BaSrS2O8 [P-3m1], vanadium-for-sulfur substitution, 1 of 6 replaced
functional: HSE
calculated widest gap near the Fermi level: 4.482 eV
calculated gap between filled and empty levels: 1.485 eV
net spin moment of the cell: 1 μB
largest spin moment on one atom: 0.352 μB

MnBiVO5 [P1], point defect Hf_{V}, 1 of 4 replaced
functional: r²SCAN
calculated widest gap near the Fermi level: 0.838 eV
calculated gap between filled and empty levels: 0.838 eV
experiment: undoped MnBiVO5 (P-1): band gap = 1.8 eV (powder, diffuse reflectance)

CdI3 [C2], point defect Br_{I} (site 2 of 4), 1 of 36 replaced
functional: HSE12s
calculated widest gap near the Fermi level: 2.611 eV
calculated gap between filled and empty levels: 2.611 eV

Zn4S3Se [P63mc], Br substituting for Se, 1 in 6
functional: r²SCAN
calculated widest gap near the Fermi level: 1.742 eV
calculated gap between filled and empty levels: 0.000 eV

Sn5S6Se4 [P-3m1], neutral S vacancy (site 2 of 3), 45-atom cell
functional: LDA
calculated widest gap near the Fermi level: 0.335 eV
calculated gap between filled and empty levels: 0.335 eV
experiment: undoped SnS1.2Se0.8 (alloy, P-3m1): band gap = 1.71 eV (300 K, piezoreflectance)

Cs2BiCl5 [I4mm], neutral point defect Cs_{i}, 32 atoms/cell
functional: HSE
calculated widest gap near the Fermi level: 2.578 eV
calculated gap between filled and empty levels: 1.552 eV
net spin moment of the cell: 1 μB
largest spin moment on one atom: 0.390 μB

Ga4N3P [I-42m], neutral point defect V_{N} (site 2 of 2), 32 atoms/cell
functional: r²SCAN
remark: doubtful: the moment doesn't fit the electron count, so bands are partly filled on this k-mesh
calculated widest gap near the Fermi level: 0.272 eV
calculated gap between filled and empty levels: 0.000 eV

GaAlCl4 [P21/c]
functional: B1WC
calculated widest gap near the Fermi level: 5.285 eV
calculated gap between filled and empty levels: 5.285 eV

alpha-quartz germania, point defect Te_{Ge}, 1 of 9 replaced
functional: DD-r2SCANH
calculated widest gap near the Fermi level: 6.435 eV
calculated gap between filled and empty levels: 6.435 eV
experiment: undoped GeO2 (hexagonal, quartz type, P3121): band gap = 6.6 eV

ceria (cerium dioxide) [Fm-3m]
functional: HSE
calculated widest gap near the Fermi level: 3.595 eV
calculated gap between filled and empty levels: 3.595 eV
experiment: band gap = 3.2 eV (cubic)

Zn7S5SeTe [R3m], neutral point defect V_{Zn} (site 1 of 7), 42 atoms/cell
functional: GGA-PBEsol
calculated widest gap near the Fermi level: 0.882 eV
calculated gap between filled and empty levels: 0.000 eV

Pb2Sn2S3Se [R-3m], Bi substituting for Pb, 1 in 8
functional: optB86b-vdW
calculated widest gap near the Fermi level: 0.224 eV
calculated gap between filled and empty levels: 0.000 eV

Sr2GeTe4 [Ama2], point defect I_{Te} (site 3 of 3), 1 of 16 replaced
functional: HSE
calculated widest gap near the Fermi level: 0.866 eV
calculated gap between filled and empty levels: 0.000 eV

CdZn2S2Te [Imm2], point defect Cu_{Zn}, with 10% copper
functional: r²SCAN
calculated widest gap near the Fermi level: 0.977 eV
calculated gap between filled and empty levels: 0.000 eV

BaCaZnTe3 [Cmcm], neutral point defect Ba_{Ca}, 36 atoms/cell
functional: LDA
calculated widest gap near the Fermi level: 1.547 eV
calculated gap between filled and empty levels: 1.547 eV

ZnInAlO4 [Cmcm]
functional: SCAN+rVV10
calculated widest gap near the Fermi level: 2.123 eV
calculated gap between filled and empty levels: 2.123 eV